Calculated properties

Sn3Si2C3 (Fmm2, No. 42) by TM -> heat of formation 0.55 eV per atom
InAl2Y6Mg3 (Immm, No. 71), sheared by +4.5% between the [010] and [001] axes by DFT-PBEsol (remark: without LO-TO splitting) -> highest Γ-point phonon frequency 255 1/cm
AgEuTeF (P4/nmm, No. 129) by DFT-r2SCAN -> bulk modulus K 53 GPa
Mo2V5 (R-3m, No. 166) by DFT-r2SCAN (remark: without LO-TO splitting) -> highest Γ-point phonon frequency 287 1/cm
In2Ga2BAs5 (I-4m2), +4.5% uniaxial strain along [110] by DFT-r2SCAN -> volume per atom 23.3 A^3/atom
MnRe2FeB4 (Pm) by DFT-r2SCAN -> Mn–neighbour distance averaged over the 7 closest atoms 2.251 Å, Re–neighbour distance averaged over the 7 closest atoms 2.273 Å
Ga2Pd2Ge (P-3m1, No. 164) by HISS -> volume per atom 16.4 A^3/atom
Ru3Si (Fm-3m, No. 225), in the unit cell of Fe3Si by DFT-r2SCAN -> lowest optical phonon frequency at Γ (imaginary shown as negative) 179.3 1/cm
LiPr2S3H (Immm) by DFT-PBEsol -> density ρ 5.227 g/cc, mean nearest-neighbour (NN) spacing 2.387 Å, cell parameter a 3.858 Å, lattice parameter b 4.312 Å, unit-cell edge length c 14.74 Å, average of the 2 shortest interatomic distances from the S site 2.515 Å
Zn2CaAs2 (P-3m1, No. 164), -2% (0001) biaxial strain by DFT-PBEsol -> me* 0.29 m0
InAuTe4 (C2/m, No. 12), -1.5% (001) biaxial strain by DFT-HSE06 -> lowest optical phonon frequency at Γ (imaginary shown as negative) 38.27 1/cm
In3CuLa (I4mm, No. 107) by PET-MAD-S 1.6 (machine-learned potential) -> elastic constant C44 37.95 GPa, polycrystalline Poisson's ratio ν (Hill average) 0.294, longitudinal sound speed in the polycrystalline material 3.944 km/s, transverse acoustic velocity vT in polycrystalline form 2.129 km/s, Debye characteristic temperature from elastic data 247.2 K
CaF2-type cobalt disilicide, +1% (111) biaxial strain by LDA (VWN) -> N(E) within ~0.2 eV of EF 0.350 states/eV per atom, ⟨vF⟩ 7.367 10⁵ m/s
dinickel boride (I4/mcm, No. 140), -2% (001) biaxial strain by WC -> calculated Eg 0.00 eV; vs measured: unstrained Ni2B (I4/mcm): band gap = 0 eV (metallic, no gap)
TiCdSeO6 (P312, No. 149) by mTASK -> me* 0.57 m0
Rh2CaB2 (Fddd, No. 70) by OFR2 (remark: doubtful: it includes the strain energy of another functional's geometry) -> heat of formation -0.66 eV per atom
cubic spinel germanium nitride, uniaxial strain ε = +1.5% along [111] by DFT-PBEsol -> energy difference ΔE with respect to the unstrained lattice 3.490 meV per atom, uniaxial normal stress (compression negative) 7.443 GPa
LiMoTa2 (P4/mmm, No. 123) by DFT-HSE06 -> calculated Eg 0.00 eV
CdMg3S4 (R3m), at 0.5 GPa by DFT-HSE06 -> calculated Eg 3.34 eV
AuAgPt2 (P2/m, No. 10) by DFT-HSE06 -> lowest optical phonon frequency at Γ (imaginary shown as negative) 65.14 1/cm
In3BP2Sb2 (Cm, No. 8) by PET-OMAD-S (machine-learned potential) -> heat of formation 0.14 eV per atom
zinc sulfide (P63mc, No. 186), +1% (0001) biaxial strain by DFT (LDA) -> calculated minimum direct band gap 1.760 eV; vs measured: unstrained ZnS (zinc-blende, F-43m): band gap = 3.67 eV (298 K, direct, optical absorption)
BiZnK2Cs2P (R3m, No. 160) by DFT (LDA) -> highest zone-center phonon frequency of the computed cell 396.4 1/cm
CaGe2Zn2 (I4/mmm, No. 139) by DFT-r2SCAN -> volume per atom 19.2 A^3/atom; vs measured: volume = 19.23 Å³/atom (diffraction)
Ti3ZrSi4 (Pm, No. 6) by DFT-PBEsol (remark: without LO-TO splitting) -> highest Γ-point phonon frequency 448 1/cm
Lu2Ti2O7 (C2/m), -3% uniaxial strain along [001] by DFT-r2SCAN -> lowest optical phonon frequency at Γ (imaginary shown as negative) 102.8 1/cm
Pb4S2SeTe (I-4m2, No. 119) by HISS -> calculated minimum direct band gap 0.592 eV, directional harmonic mean hole mass ⟨1/mh*⟩⁻¹ 0.113 m0
Y3Co2Zn (P4/mmm) by DFT-HSE06 -> lowest optical phonon frequency at Γ (imaginary shown as negative) 82.20 1/cm
Bi3S3O2 (I4/mmm, No. 139), +2.4% (001) biaxial strain by DSH -> calculated Eg 0.78 eV
Cd4SSe3 (Pm, No. 6), -0.8% (001) biaxial strain by evGW0@r²SCAN -> calculated minimum direct band gap 1.526 eV
HfScMg (P4/nmm, No. 129) by MACE-MPA-0 (machine-learned potential) -> Voigt–Reuss–Hill shear modulus 33.16 GPa, E_VRH 82.25 GPa, elastic constant C11 118.4 GPa, elastic constant C12 9.58 GPa, elastic constant C13 39.66 GPa, elastic constant C33 65.56 GPa
ZrTiPd (I4mm) by EAM (force field) (remark: doubtful: it relaxed to a cell whose proportions differ from the given one's by over 8%) -> Voigt–Reuss–Hill shear modulus 26.43 GPa, E_VRH 74.65 GPa, elastic constant C11 147.6 GPa, elastic constant C12 140.9 GPa, elastic constant C13 137.3 GPa, elastic constant C33 148.1 GPa